Computed values

SrCa3Si2 [Pmc2_1, No. 26]
functional: DFT-PBEsol
atomic volume: 28.1 Å^3/atom

Cd3ZnSe4 [P-43m], neutral Zn interstitial, 32-atom cell
functional: GW (G₀W₀@r²SCAN)
computed maximum bandgap in the neighbourhood of the Fermi energy: 1.304 eV
computed ε(lowest unoccupied) − ε(highest occupied): 1.304 eV

Ni8Ga2Sb [C2/m, No. 12]
functional: PET-OMat-S (machine-learned potential)
Hill shear modulus: 53.98 GPa
Young's modulus (Voigt–Reuss–Hill average): 146.0 GPa
Voigt-Reuss-Hill Poisson ratio ν_VRH: 0.352
longitudinal wave velocity of the polycrystalline aggregate: 5.100 km/s
transverse wave speed cT in a polycrystalline solid: 2.434 km/s
θD from elastic constants: 354.9 K

RuCoNi [C2/m]
functional: PBEsol+DMFT
computed band-gap energy: 0.00 eV

BaPtBi [P-6m2, No. 187], potassium at the barium position, sublattice concentration 1/8
functional: DFT (r2SCAN)
lattice constant a: 4.717 Å
c-axis length: 4.879 Å
average distance from the dopant site to its 12 nearest neighbors: 3.698 Å
relative change in mean atomic volume: -0.122 %

rhombohedral LaAlO3, bromine at the oxygen position, sublattice concentration 1/24
functional: DFT-PBEsol
substitution energy E_sub: 8.46 eV

Ta2Ru2GaAl [Amm2, No. 38]
functional: DFT (r2SCAN)
lattice constant a: 5.361 Å
b-axis length: 4.424 Å
c-axis length: 7.653 Å
density: 12.09 g/cm3
mean nearest-neighbour (NN) spacing: 2.591 Å
average distance d_avg from Ru to the 11 nearest atoms: 2.756 Å

Cd2ZnSeTe2 [I-4m2], (100) surface, 4.4 Å film
functional: rVV10
computed band-gap energy: 1.63 eV

Na2Fe2OSe2 [I4/mmm, No. 139], (100) facet, 6.0 Å thick film
functional: hybrid DFT (HSE06)
computed band-gap energy: 0.00 eV

SrAg5In, (100) thin film, t ≈ 7 Å, outermost Ag atoms replaced with Hg
functional: HSEsol+SOC
work function φ: 4.09 eV

W3TaMo2Al2 [Pmm2, No. 25]
functional: EAM (force field)
transverse wave speed cT in a polycrystalline solid: 2.934 km/s
θD from elastic constants: 381.2 K

Y2ZnAl [P4/mmm], (110) surface, 10.0 Å film
functional: WC
work function φ: 2.95 eV

CuSnSb [F-43m], (110) surface, 4.6 Å film
functional: WC
remark: doubtful: it includes the strain energy of another functional's geometry
specific surface energy: 0.53 J m-2

Ti2Ag3 [P4/nmm, No. 129]
functional: DFT-PBEsol
density of electronic states g(E) within roughly 0.2 eV on either side of the Fermi level: 0.516 states/eV per atom
spin polarisation in the vicinity of the Fermi level: 4.91 %
max. atomic spin moment ms: 0.419 Bohr magnetons

TaPt3S4Se4 [P3m1, No. 156], neutral platinum vacancy (site 1 of 3), 36-atom supercell
functional: DFT (LDA)
density of electronic states g(E) within roughly 0.4 eV on either side of the Fermi level: 0.441 states/eV per atom

CaAl2Se4 [Cccm, No. 66]
functional: DFT (r2SCAN)
lattice constant a: 6.226 Å
b-axis length: 10.69 Å
c-axis length: 10.69 Å
expt.: a = 6.33 Å (crystal structure determination, on the paper's own axes)

LaPt5Sb [P-1, No. 2], neutral platinum vacancy (11-fold site), 42-atom supercell
functional: optPBE-vdW
density of electronic states g(E) within roughly 0.4 eV on either side of the Fermi level: 0.541 states/eV per atom

Ta2Mo2C3 [C2/m, No. 12], (010) facet, 6.2 Å thick film
functional: AM05
work function φ: 3.49 eV

SrCa2Ni9 [R-3m, No. 166]
functional: SevenNet-l3i5 (machine-learned potential)
incompressibility: 102 GPa

ZrReSe4 [C2/m, No. 12]
functional: rVV10
ΔEf: -0.68 eV/atom

Zr2PdGe2 [P4/mbm, No. 127], neutral germanium on the palladium site, 30-atom supercell
functional: DFT-PBEsol
density of electronic states g(E) within roughly 0.4 eV on either side of the Fermi level: 0.469 states/eV per atom

Si5CGe4 [P1, No. 1], antimony at the germanium position (site 4 of 4), sublattice concentration 1/12
functional: rSCAN
density of electronic states g(E) within roughly 0.4 eV on either side of the Fermi level: 0.091 states/eV per atom

Mn2GaGe [I4mm, No. 107], (110) facet, 7.7 Å thick film
functional: hybrid DFT (HSE06)
remark: doubtful: it includes the strain energy of another functional's geometry
specific surface energy: 0.98 J m-2

AuGaTe2 [P1, No. 1]
functional: r²SCAN+D3(BJ)
computed maximum bandgap in the neighbourhood of the Fermi energy: 0.461 eV
computed ε(lowest unoccupied) − ε(highest occupied): 0.461 eV

UNiB4 [I4/mmm, No. 139], carbon at the boron position (3-fold site), sublattice concentration 1/32
functional: DFT (LDA)
density of electronic states g(E) within roughly 0.4 eV on either side of the Fermi level: 0.982 states/eV per atom
spin polarisation in the vicinity of the Fermi level: 20.94 %
net spin magnetic moment per cell: 6.444 Bohr magnetons
max. atomic spin moment ms: 0.702 Bohr magnetons

V2Mn3Al [P4/mmm, No. 123], titanium at the manganese position (next to 6 Mn and 8 V), sublattice concentration 1/12
functional: DFT-PBEsol
density of electronic states g(E) within roughly 0.4 eV on either side of the Fermi level: 0.893 states/eV per atom
spin polarisation in the vicinity of the Fermi level: -26.25 %
net spin magnetic moment per cell: 3.68 Bohr magnetons
max. atomic spin moment ms: 0.854 Bohr magnetons

Mn6GaGe [P-6m2, No. 187], chromium at the manganese position (site 2 of 2), sublattice concentration 1/18
functional: SevenNet-0 (machine-learned potential)
substitution energy E_sub: -0.17 eV

Zn2SnSe4 [P-42m]
functional: DFT (r2SCAN)
CBM effective mass: 0.15 m₀

TiCu3 [Pmmn]
functional: DFT (r2SCAN)
density of electronic states g(E) within roughly 0.4 eV on either side of the Fermi level: 0.561 states/eV per atom

CdSn2S3 [Imm2, No. 44], free-standing 2D crystal, 2-layer-thick film
functional: N12-SX
remark: doubtful: this k-mesh is coarse for a metal
EA: 3.33 eV

Cd3HgS2Te2 [R3m, No. 160], phosphorus at the tellurium position (next to 1 Cd and 3 Hg), sublattice concentration 1/8
functional: hybrid DFT (HSE06)
remark: doubtful
net spin magnetic moment per cell: 0.000 Bohr magnetons
max. atomic spin moment ms: 0.000 Bohr magnetons

Ag2Cu7 [C2/m, No. 12], neutral copper vacancy (next to 4 Ag and 7 Cu), 27-atom cell, Ag-rich growth conditions
functional: hybrid DFT (HSE06)
remark: doubtful: it includes the strain energy of another functional's geometry
E_f: 0.73 eV